PbZnSeTe [P3m1] by r2SCAN+rVV10 -> orientationally averaged effective hole mass (harmonic average) 0.465 m_0
FePtNi [P3m1] by WC -> net spin moment 1.24 Bohr magnetons per atom
B1 LiF, pressure: 5 GPa by GW (G0W0 from PBE) -> calculated energy gap 14.46 eV; vs expt.: LiF (Fm-3m) at ambient pressure: band gap 14.2 eV
Ir$_{3}$CuAl$_{12}$ [Pmm2], pressure: 10 GPa by r²SCAN -> average volume per atom 14.3 Å³ per atom
KGeAsI$_{2}$ [P$\bar{6}$m2], pressure: 1.5 GPa by PBEsol -> average volume per atom 33.4 Å³ per atom
PtPdSi2 [Pmn21], -1.5% uniaxial strain along [010] by r²SCAN -> unit cell dimension a 3.572 Å, b-axis length 5.499 Å, cell length c 6.049 Å, mass density 9.996 g/cm^3, mean NN distance 2.418 Å, minimum first-shell coordination distance d$_{min}$ of Si 2.407 Å
SnBi$_{2}$P$_{2}$I$_{2}$ [R3m] by PBE+D3(BJ) -> heat of formation -0.10 eV per atom
hcp Ag [P63/mmc], +1.2% biaxial strain in the (10-10) plane by optB88-vdW (remark: without LO-TO splitting) -> highest optical phonon frequency at Γ 175 cm-1
TiSe2 [Fm-3m], at 2 GPa by LDA (remark: doubtful: it includes the strain energy of another functional's geometry) -> enthalpy relative to the P42/nmc phase 49.78 meV/atom
Sn2Si5C2Ge5 [R3m], +1% uniaxial strain along [0001] by PET-MAD-S 1.6 (machine-learned potential) -> average volume per atom 19.9 Å³ per atom
InGaAl2P4 [Pm], +6.75% shear strain between [001] and [100] by PBE0@PBE -> calculated lowest direct bandgap 2.821 eV
Ga$_{2}$Al$_{2}$PSb$_{3}$ [Pm], +2.25% biaxial strain in (001), no Poisson relaxation by PBEsol -> mean NN distance 2.552 Å, minimum first-shell coordination distance d$_{min}$ of Ga 2.418 Å, distance from Ga to its farthest first-shell neighbor 2.728 Å
Ti$_{2}$TaMo$_{3}$ [Cmmm], -1% (001) biaxial strain by vdW-DF-C09 -> average DOS within approximately ±0.2 eV of the Fermi level 1.113 states/eV per atom
YSc$_{6}$InN$_{8}$ [Pmm2], -0.75% (001) biaxial strain by PBE -> distance from Sc to its farthest first-shell neighbor 2.342 Å, out-of-plane strain ε$_{⊥}$ for the (001) orientation 0.380 %
CaGd$_{3}$Pt$_{2}$Si$_{6}$ [P6/mmm] by PBE+U -> average volume per atom 26.9 Å³ per atom
PtAsF, sheet by HSE06 (remark: doubtful) -> ionization potential (IP) 6.83 eV